Calculated properties

Calculations on Ca$_{3}$SiGe$_{5}$ (R3) ((0001) plane strained biaxially by -2.4%) with PBE yield a mean atomic volume of 23 Å³ per atom.

With EAM (force field), we obtain for Fe$_{7}$Ni (Im-3m) (ε_[110] = -1.5%, uniaxial) a mean atomic volume of 12 Å³ per atom.

Calculations on zinc-blende SnGe with PBEsol yield a mean atomic volume of 29 Å³ per atom.

Calculations on Ni2SSe (P-6m2) (at 3 GPa) with PBEsol yield a mean atomic volume of 13 Å³ per atom.

Experimentally, TiO2 (Pbca) has a volume of 10.72 Å³/atom (diffraction). With GFN1-xTB (tight binding), we obtain for brookite TiO2 (Pbca) a mean atomic volume of 10 Å³ per atom.

As measured, BaZrO3 (Pm-3m) has a volume of 14.73 Å³/atom (diffraction). Calculations on cubic perovskite BZO (starting from the Pm-3m structure) with PBEsol yield a mean atomic volume of 15 Å³ per atom.

Calculations on MnZn$_{3}$P$_{2}$O$_{9}$ (C2/m) with PBE+U yield a mean atomic volume of 12 Å³ per atom.

Calculations on In2PSb (R3m) with LDA yield a mean atomic volume of 29 Å³ per atom.

Calculations on YInV$_{2}$O$_{8}$ (I-4) with MACE-MPA-0 (machine-learned potential) yield a mean atomic volume of 12 Å³ per atom.

Calculations on InAl$_{3}$P$_{2}$As$_{2}$ (Pmm2) with GFN1-xTB (tight binding) yield a mean atomic volume of 23 Å³ per atom.

With MACE-MPA-0 (machine-learned potential), we obtain for ZrHfGe$_{2}$Si$_{2}$ (C2) a mean atomic volume of 17 Å³ per atom.

With PBEsol, we obtain for Zr$_{3}$CN$_{2}$ (P-3m1) ((11-20) plane strained biaxially by +0.75%) a mean atomic volume of 12 Å³ per atom.

With PBEsol, we obtain for MoPb$_{2}$ (P6$_{2}$22) a mean atomic volume of 22 Å³ per atom.

With PBEsol, we obtain for Li$_{2}$BiPF$_{12}$ (P-1) a mean atomic volume of 12 Å³ per atom.

With PET-OMat-S (machine-learned potential), we obtain for Cu$_{6}$Cr$_{2}$O$_{8}$BrCl (P4mm) a mean atomic volume of 13 Å³ per atom.

Experiment gives unstrained SiO2 (Fd-3m) a volume of 15.04 Å³/atom (diffraction). Calculations on β-cristobalite silicon dioxide (Fd-3m) (ε_[111] = -1.2%, uniaxial) with non-SCC DFTB (tight binding) yield a mean atomic volume of 16 Å³ per atom.

With PBEsol, we obtain for Ir$_{2}$NiRuAl$_{4}$ (Cmmm) a mean atomic volume of 13 Å³ per atom.

Calculations on InGaNAs (R3m) with PBEsol yield a mean atomic volume of 19 Å³ per atom.

With MACE-MPA-0 (machine-learned potential), we obtain for Zr4AlC3 (P63/mmc) a mean atomic volume of 15 Å³ per atom.

With PET-MAD-S 1.6 (machine-learned potential), we obtain for WMoN (I4$_{1}$md) (ε_[110] = +1%, uniaxial) a mean atomic volume of 12 Å³ per atom.

Experimentally, Ba2MgB6O12 (R-3) at ambient pressure has a volume of 11.57 Å³/atom (293 K, diffraction). Calculations on Ba$_{2}$MgB$_{6}$O$_{12}$ (R-3) (external pressure of 4.5 GPa) with PBE yield a mean atomic volume of 11 Å³ per atom.

With SevenNet-0 (machine-learned potential), we obtain for SnGeO$_{4}$ (Cmmm) a mean atomic volume of 11 Å³ per atom.

Calculations on ZrPtSi2 (Pmn21) (+1.5% biaxial strain in the (001) plane) with LDA yield a mean atomic volume of 15 Å³ per atom.

With vdW-DF, we obtain for HAsTe$_{3}$ (R-3) a mean atomic volume of 27 Å³ per atom.